{"compound": "trigonal V3Se2Te4", "space_group": "P3m1", "system": "spin-polarized, FM", "method": "r²SCAN+D3(BJ)", "lattice parameter a [Å]": 3.513, "c [Å]": 20.68, "density [g cm⁻³]": 6.168, "average nearest-neighbor distance [Å]": 2.637}
{"compound": "Sr12Si3GeO4", "space_group": "Pm", "system": "+1.5% uniaxial strain along [001]", "method": "r²SCAN", "lattice parameter a [Å]": 7.103, "lattice constant b [Å]": 10.09, "c [Å]": 7.263, "density [g cm⁻³]": 4.057, "average nearest-neighbor distance [Å]": 2.692, "minimum first-shell coordination distance d_min of Sr [Å]": 2.560}
{"compound": "hexagonal Sb2Te", "method": "r²SCAN+D3(BJ)", "lattice parameter a [Å]": 4.308, "c [Å]": 17.76, "density [g cm⁻³]": 6.476, "average nearest-neighbor distance [Å]": 2.981, "minimum first-shell coordination distance d_min of Te [Å]": 3.004, "longest Te–neighbour distance in the first coordination sphere [Å]": 3.165, "measured": "a = 4.274, c = 17.652 Å (trigonal)"}
{"compound": "rhombohedral Al5In2As4Sb3", "space_group": "R3m", "method": "r²SCAN", "lattice parameter a [Å]": 4.246, "c [Å]": 73.05, "density [g cm⁻³]": 4.498, "average nearest-neighbor distance [Å]": 2.541, "minimum first-shell coordination distance d_min of Sb [Å]": 2.630, "longest Sb–neighbour distance in the first coordination sphere [Å]": 2.809}
{"compound": "C10H12Cl2AgN4O2", "space_group": "P-1", "system": "at 1.5 GPa", "method": "r²SCAN+D3(BJ)", "lattice parameter a [Å]": 3.626, "lattice constant b [Å]": 7.160, "c [Å]": 11.51, "density [g cm⁻³]": 2.242, "average nearest-neighbor distance [Å]": 1.269, "minimum first-shell coordination distance d_min of N [Å]": 1.321}
{"compound": "RbICl6", "space_group": "R-3m", "method": "r²SCAN", "remark": "doubtful: two programs disagree under PBEsol", "lattice parameter a [Å]": 9.967}
{"compound": "monoclinic CaSr2Br6", "space_group": "C2/m", "system": "-0.75% uniaxial strain parallel to [001]", "method": "HSE06+D3", "lattice parameter a [Å]": 17.52, "lattice constant b [Å]": 4.548, "c [Å]": 7.794, "density [g cm⁻³]": 3.717, "average nearest-neighbor distance [Å]": 2.971, "minimum first-shell coordination distance d_min of Ca [Å]": 2.922}
{"compound": "Sr3Lu4O9", "space_group": "R3", "method": "HSE", "lattice parameter a [Å]": 5.882, "c [Å]": 24.87, "density [g cm⁻³]": 7.397, "average nearest-neighbor distance [Å]": 2.241}
{"compound": "triclinic PtNi3La4O10", "space_group": "P-1", "method": "HSE", "lattice parameter a [Å]": 5.587, "lattice constant b [Å]": 5.615, "c [Å]": 7.592, "density [g cm⁻³]": 7.633, "average nearest-neighbor distance [Å]": 2.041, "minimum first-shell coordination distance d_min of Ni [Å]": 1.871}
{"compound": "tetragonal Fe4STe3", "space_group": "P4mm", "system": "+1.5% biaxial strain parallel to (001)", "method": "rev-vdW-DF2", "lattice parameter a [Å]": 3.689, "c [Å]": 12.04, "density [g cm⁻³]": 6.469, "average nearest-neighbor distance [Å]": 2.406, "minimum first-shell coordination distance d_min of Te [Å]": 2.481, "longest Te–neighbour distance in the first coordination sphere [Å]": 2.576}
{"compound": "triclinic C14H16Cu2N8S4", "space_group": "P-1", "system": "1 GPa", "method": "r²SCAN+D3(BJ)", "lattice parameter a [Å]": 7.024, "lattice constant b [Å]": 8.219, "c [Å]": 8.657, "density [g cm⁻³]": 2.058, "average nearest-neighbor distance [Å]": 1.224, "minimum first-shell coordination distance d_min of C [Å]": 1.079, "measured": "C14H16Cu2N8S4 (P-1): a = 7.668, b = 8.251, c = 8.861 Å (100 K, X-ray diffraction, on the paper's own axes)"}
{"compound": "orthorhombic Li2RuO3 (lithium ruthenate)", "space_group": "Immm", "method": "r²SCAN", "lattice parameter a [Å]": 2.901, "lattice constant b [Å]": 3.968, "c [Å]": 9.039, "density [g cm⁻³]": 5.201, "average nearest-neighbor distance [Å]": 1.989}
{"compound": "tetragonal GaAlAg6Mg8", "space_group": "I4/mmm", "method": "r²SCAN", "lattice parameter a [Å]": 4.742, "c [Å]": 25.91, "density [g cm⁻³]": 5.349, "average nearest-neighbor distance [Å]": 2.854}
{"compound": "orpiment (arsenic trisulfide)", "system": "-1% biaxial strain parallel to (010)", "method": "r²SCAN+D3(BJ)", "lattice parameter a [Å]": 4.237, "lattice constant b [Å]": 9.653, "c [Å]": 12.05, "density [g cm⁻³]": 3.530, "average nearest-neighbor distance [Å]": 2.262, "minimum first-shell coordination distance d_min of S [Å]": 2.247, "measured": "As2S3 (monoclinic layered orpiment, P21/c): a = 4.22, b = 9.57, c = 11.46 Å (powder XRD, on the paper's own axes); unstrained As2S3 (orpiment, P21/c): density 3.49 g/cm³ (from X-ray cell)"}
{"compound": "monoclinic Zn2Cd3Se3TeS", "space_group": "Cm", "method": "HSE", "lattice parameter a [Å]": 22.27, "lattice constant b [Å]": 4.214, "c [Å]": 5.931, "density [g cm⁻³]": 5.350, "average nearest-neighbor distance [Å]": 2.527, "lattice parameter β (conventional cell) [deg]": 105.4}
{"compound": "tetragonal In2AuSc3", "space_group": "P4/mmm", "method": "r²SCAN", "lattice parameter a [Å]": 3.305, "c [Å]": 11.78, "density [g cm⁻³]": 7.246, "average nearest-neighbor distance [Å]": 3.020}
{"compound": "orthorhombic GaAlPt2Rh", "space_group": "Cmmm", "method": "r²SCAN", "lattice parameter a [Å]": 2.932, "lattice constant b [Å]": 16.82, "c [Å]": 5.926, "density [g cm⁻³]": 13.41, "average nearest-neighbor distance [Å]": 2.555, "minimum first-shell coordination distance d_min of Al [Å]": 2.546}
{"compound": "V5RhSi2", "space_group": "P-4m2", "method": "r²SCAN", "lattice parameter a [Å]": 4.647, "c [Å]": 4.735, "density [g cm⁻³]": 6.719, "average nearest-neighbor distance [Å]": 2.393}
{"compound": "orthorhombic NiCoHfSi2", "space_group": "Cccm", "method": "r²SCAN", "lattice parameter a [Å]": 5.209, "lattice constant b [Å]": 9.646, "c [Å]": 5.236, "density [g cm⁻³]": 8.893, "average nearest-neighbor distance [Å]": 2.351, "minimum first-shell coordination distance d_min of Ni [Å]": 2.246}
{"compound": "Ti3MnPd4", "space_group": "P4/mmm", "system": "-1.6% biaxial strain in the (001) plane", "method": "r²SCAN", "lattice parameter a [Å]": 3.058, "c [Å]": 12.55, "density [g cm⁻³]": 8.832, "average nearest-neighbor distance [Å]": 2.611, "minimum first-shell coordination distance d_min of Pd [Å]": 2.620, "longest Pd–neighbour distance in the first coordination sphere [Å]": 3.362}
{"compound": "paramontroseite vanadium dioxide", "space_group": "Pnma", "method": "r²SCAN", "lattice parameter a [Å]": 9.285, "lattice constant b [Å]": 2.835, "c [Å]": 4.808, "density [g cm⁻³]": 4.353, "average nearest-neighbor distance [Å]": 1.845, "minimum first-shell coordination distance d_min of O [Å]": 1.835, "measured": "a = 9.446 Å (quoted from Muller and Joubert, on the paper's own axes), density 4 g/cm³ (paramontroseite, orthorhombic)"}
{"compound": "LaZnSi2", "space_group": "P21/m", "system": "-0.75% uniaxial strain along [100]", "method": "r²SCAN", "lattice parameter a [Å]": 4.409, "lattice constant b [Å]": 4.289, "c [Å]": 8.713, "density [g cm⁻³]": 5.425, "average nearest-neighbor distance [Å]": 2.620, "minimum first-shell coordination distance d_min of Zn [Å]": 2.423}
{"compound": "trigonal Ga3Se2S", "space_group": "P3m1", "system": "+1.5% biaxial strain parallel to (0001)", "method": "HSE06+D3", "lattice parameter a [Å]": 3.758, "c [Å]": 24.01, "density [g cm⁻³]": 4.513, "average nearest-neighbor distance [Å]": 2.429, "minimum first-shell coordination distance d_min of Ga [Å]": 2.381, "longest Ga–neighbour distance in the first coordination sphere [Å]": 2.458}
{"compound": "trigonal Sn2Ag2Ca3As4", "space_group": "P-3m1", "system": "-0.5% biaxial strain parallel to (0001)", "method": "r²SCAN+rVV10", "lattice parameter a [Å]": 4.306, "c [Å]": 17.17, "density [g cm⁻³]": 5.258, "average nearest-neighbor distance [Å]": 2.782, "minimum first-shell coordination distance d_min of Ag [Å]": 2.488, "longest Ag–neighbour distance in the first coordination sphere [Å]": 2.488}